Calculated properties

HSE06 hybrid DFT gives Pb3(AsO4)2 in C2, no. 5 a calculated band gap of 4.76 eV. HSE06 hybrid DFT gives scrutinyite (PbO2) a calculated band gap of 0.20 eV. In experiments on PbO2 (β, P42/mnm), the optical gap is 1.7 eV. GW (G₀W₀@r2SCAN) gives KClO4·H2O in P1, no. 1 (start: r²SCAN) a calculated band gap of 9.73 eV. HSE06 hybrid DFT predicts that MnSb2 in I212121, no. 24 has a calculated band gap of 0.61 eV. HSE06 hybrid DFT predicts that Pb2MgWO6 in Fm-3m, no. 225 has a calculated band gap of 3.52 eV. r2SCAN meta-GGA predicts that Sc3Cu4Si4 in Immm, no. 71 has a calculated band gap of 0.00 eV. HSE06 hybrid DFT gives RbClO4 in Cmcm, no. 63 a calculated band gap of 7.64 eV. HSE06 hybrid DFT predicts that Sb2SeS2 in P21, no. 4 has a calculated band gap of 1.62 eV. Experiment gives Sb2SeS2 (alloy, Pnma) a band gap of 1.42 eV (film, optical transmission). HSE06 hybrid DFT gives AcAgO2 in R-3m, no. 166 a calculated band gap of 3.95 eV. r2SCAN+rVV10 gives Li3PrSb2 in P-3m1, no. 164 (remark: 4f levels left out) a calculated band gap of 0.00 eV. HSE06 hybrid DFT gives In2AlHTe4 in Cm, no. 8 a calculated band gap of 1.56 eV. r2SCAN+rVV10 predicts that La(CN2)I in P21/m, no. 11 has a calculated band gap of 2.46 eV. r2SCAN meta-GGA predicts that VBO4 in C2221, no. 20 has a calculated band gap of 3.14 eV. HSE06 hybrid DFT gives Na2Ga2As2O in P-6m2, no. 187 a calculated band gap of 1.54 eV. HSE06 hybrid DFT predicts that demartinite (K2SiF6) in P63mc, no. 186 has a calculated band gap of 9.63 eV. Experiment gives K2SiF6 (Fm-3m) an optical gap of 9.6 eV (powder, 7.3 K, exciton peak in synchrotron VUV luminescence excitation spectrum). HSE06 hybrid DFT predicts that Na3Ac2Ta3O12 in R-3 has a calculated band gap of 4.69 eV. r2SCAN+U predicts that MgMn2F6 in P42/mnm, no. 136 has a calculated band gap of 4.06 eV. r2SCAN+rVV10 gives Tl4BaTe3 in P4/ncc, no. 130 a calculated band gap of 0.74 eV. HSE06 hybrid DFT gives TlHg5Br11 in C2/m, no. 12 a calculated band gap of 3.22 eV. r2SCAN meta-GGA gives Cu2GeS3 in P31, no. 144 a calculated band gap of 0.36 eV. Experiment gives Cu2GeS3 (Cc) a band gap of 1.65 eV (powder, 295 K, quantum-efficiency edge). HSE06 hybrid DFT gives Li2MnN2 in I-4 a calculated band gap of 1.02 eV. r2SCAN+rVV10 gives NaBeF3 in Pbcm a calculated band gap of 8.00 eV. HSE06 hybrid DFT gives TlIr2Te2Cl3 in Cmcm, no. 63 a calculated band gap of 1.75 eV. HSE06 hybrid DFT predicts that Cu2S in P4/nmm, no. 129 has a calculated band gap of 0.39 eV. Measurements on Cu2S (P21/c) find a band gap of 1.2 eV (indirect).